KTaMoO6 (space group Cc); HSE06; calculated band gap 4.1 eV
BaPtO₂ (space group Pnma); HSE06; calculated band gap 3.1 eV
Sc₄TaN₅ (space group Immm); r2SCAN; calculated band gap 0.0 eV
Tl₂₃Cu₈MoBr₄₈ (space group P1̄); r²SCAN+U+rVV10; calculated band gap 0.3 eV
K₈Mg₇RuF₂₄ (space group Pm3̄m); HSE06; calculated band gap 4.6 eV
CdI (space group P3̄m1); DD-RSH-CAM with spin-orbit coupling; calculated band gap 3.1 eV
La₃O₄(NO₃) (space group P1̄); HSE06; calculated band gap 3.1 eV
CsGaPo2 (space group C2/c); r2SCAN; calculated band gap 1.0 eV
Zn₂₂Be₃S₂₄ (space group P1); r2SCAN; calculated band gap 2.5 eV
Ba₁₂In₃O₄ (space group Im3̄); r²SCAN+rVV10; calculated band gap 0.0 eV
CsBaSr₂Mg₇Al₉N₁₆ (space group P1); DD-r²SCANH with spin-orbit coupling; calculated band gap 4.5 eV
MgIrSi (space group Pnma); r2SCAN; calculated band gap 0.0 eV
SrZnO₂ (space group P3₁21); HSE06; calculated band gap 3.9 eV; vs measured: SrZnO2 (Pnma): band gap = 3.95 eV (nanostructure, optical absorption edge)
Cu₁₁Hg₆ZnSn₅BTe₂₄ (space group P1); HSEsol; calculated band gap 0.5 eV
Bi2Sb3As3O12 (space group P-1); HSE06; calculated band gap 4.1 eV
LaRhSe₃ (space group Pnma); DD-RSH-CAM with spin-orbit coupling; calculated band gap 0.5 eV
Al₃₂AsP₃₁ (space group Pm); an optimally tuned hybrid with spin-orbit coupling; calculated band gap 2.2 eV
CsMn₂NbWSi₈O₂₄ (space group P2); r2SCAN; calculated band gap 1.3 eV
Ca₃Cd₇(OH)₁₀Cl₁₀ (space group P2/m); HSE06+D3; calculated band gap 2.6 eV
ZnRe₂N₄ (space group Pnnm); HSE06; calculated band gap 1.1 eV
Zr₂O₃Te (space group Pca2₁); HSE06; calculated band gap 1.3 eV
La₂Mn₃O₉ (space group P3̄c1); HSE06; calculated band gap 2.2 eV
pyrite-type CdSe2 (space group Pa-3); r²SCAN+rVV10; calculated band gap 1.0 eV
GeAs (space group C2/m); HSE06; calculated band gap 1.7 eV; vs measured: GeAs (monoclinic layered, C2/m): band gap = 0.8 eV (single crystal, 77 K, scanning tunnelling spectroscopy)